[r2SCAN+D3(BJ)] Pt3TeSSe4 in Cm: a = 12.34 Å, b lattice parameter = 3.752 Å, cell length c = 8.412 Å
[r2SCAN meta-GGA] Hf₄N₃ in I4/mmm: a = 4.515 Å, cell length c = 9.088 Å, ρ_calc = 13.55 g/cm3, mean nearest-neighbor separation = 2.225 Å, minimum distance between any two atoms = 2.181 Å
[GGA-PBEsol] Mg₁₀InAs in Amm2: a = 10.20 Å, b lattice parameter = 3.240 Å, cell length c = 15.82 Å
[GGA-PBE] hexagonal diamond Si in P63/mmc, Ga substituting for Si, 1 in 36: a = 3.850 Å, cell length c = 6.388 Å, ⟨d⟩ from the doped site to its 4 NNs = 2.404 Å, volume change per atom = 0.361 %
[GGA-PBE] HfNbW₂C₃ in R3m, Mo-on-Nb substitution (Mo_Nb), 1 in 4: a = 3.135 Å, cell length c = 30.19 Å, ⟨d⟩ from the doped site to its 3 NNs = 2.163 Å, volume change per atom = -0.869 %
[GGA-PBEsol] ReO3-type scandium(III) fluoride: a = 4.026 Å, ρ_calc = 2.594 g/cm3, mean nearest-neighbor separation = 2.013 Å, average distance from Sc to its 6 nearest neighbors = 2.013 Å [lab value: a = 4.01 Å (cubic, A-site-vacant perovskite), density 2.5 g/cm³]
[GGA-PBEsol] Al2Cu in P-3m1, under +2% of biaxial strain in the (0001) plane ({111} on the underlying cubic axes): a = 2.889 Å, cell length c = 6.143 Å
[GGA-PBE] GeSi₂O₆ in C2: a = 8.807 Å, b lattice parameter = 5.005 Å, cell length c = 5.576 Å
[PBE+D3(BJ)] SnPtS₂Se₂ in Pm, P-on-Se substitution (P_Se) (next to 1 Pt and 2 Sn), 1 in 8: a = 5.124 Å, b lattice parameter = 3.739 Å, cell length c = 6.448 Å, ⟨d⟩ from the doped site to its 3 NNs = 2.514 Å, volume change per atom = -3.533 %
[GGA-PBE] IrCuAl4 in I422, Ag substituting for Cu, 1 in 4: a = 6.091 Å, cell length c = 5.101 Å, ⟨d⟩ from the doped site to its 10 NNs = 2.682 Å, volume change per atom = 2.045 %
[r2SCAN meta-GGA] In₂GaP₂Bi in P3m1: a = 4.271 Å, cell length c = 10.47 Å
[r2SCAN meta-GGA] Li₂AuGa in F-43m, Si-on-Ga substitution (Si_Ga), 1 in 8: a = 6.144 Å, ⟨d⟩ from the doped site to its 8 NNs = 2.613 Å, volume change per atom = -0.925 %
[GGA-PBE] HfTiSe4, sheet: a = 3.661 Å, b lattice parameter = 6.339 Å, out-of-plane distance between the outermost atoms = 3.167 Å
[GGA-PBE] CdMgSSe in P3m1, Ag-on-Cd substitution (Ag_Cd), 1 in 9: a = 4.220 Å, cell length c = 6.829 Å, ⟨d⟩ from the doped site to its 4 NNs = 2.578 Å, volume change per atom = -0.399 %
[GGA-PBE] Ta3NbN4 in Cmm2, S substituting for N (next to 2 Nb and 4 Ta), 12.5% S: a = 5.888 Å, b lattice parameter = 6.012 Å, cell length c = 5.202 Å, ⟨d⟩ from the doped site to its 6 NNs = 2.352 Å, volume change per atom = 5.329 %
[GGA-PBEsol] LiMnO2 in P2/c, Sn substituting for Mn, 1 in 8: a = 2.847 Å, b lattice parameter = 5.798 Å, cell length c = 5.314 Å, ⟨d⟩ from the doped site to its 4 NNs = 2.035 Å, volume change per atom = 3.073 %
[GGA-PBE] LaYAl2O6 in R32, Sc substituting for Y, 1 in 4: a = 5.348 Å, cell length c = 13.00 Å, ⟨d⟩ from the doped site to its 3 NNs = 2.143 Å, volume change per atom = -0.553 %
[PBE+D3(BJ)] tetragonal tin(II) oxide: a = 3.838 Å, cell length c = 4.746 Å [lab value: a = 3.804, c = 4.826 Å (tetragonal PbO (B10) type)]
[GGA-PBE] TaNbC in P3m1, Hf substituting for Nb, 16.7% Hf: a = 3.138 Å, cell length c = 5.003 Å, ⟨d⟩ from the doped site to its 3 NNs = 2.264 Å, volume change per atom = 1.133 %
[GGA-PBEsol] ordered W₀.₅Mo₀.₅Si₂ in Imma, Mn-on-W substitution (Mn_W), 16.7% Mn: a = 4.504 Å, b lattice parameter = 7.786 Å, cell length c = 9.014 Å, ⟨d⟩ from the doped site to its 10 NNs = 2.562 Å, volume change per atom = -1.085 %
[GGA-PBE] CsCl-type CsI in Pm-3m: a = 4.670 Å, ρ_calc = 4.235 g/cm3, mean nearest-neighbor separation = 4.045 Å, average distance from I to its 8 nearest neighbors = 4.045 Å [lab value: a = 4.56 Å (CsCl type (B2), 298 K), density 4.51 g/cm³ (298 K, unactivated)]
[GGA-PBE] Co3Sn2S2 in R-3m: a = 5.385 Å, cell length c = 13.18 Å [lab value: a = 5.367, c = 13.17 Å (powder XRD)]
[GGA-PBE] SnSi2Ge3 in P3m1, Ga substituting for Si (site 2 of 4), 1 in 12: a = 4.076 Å, cell length c = 20.43 Å, ⟨d⟩ from the doped site to its 4 NNs = 2.503 Å, volume change per atom = 0.025 %
[GGA-PBEsol] Zn₄Te₂SeS in P-42m: a = 5.797 Å, cell length c = 5.769 Å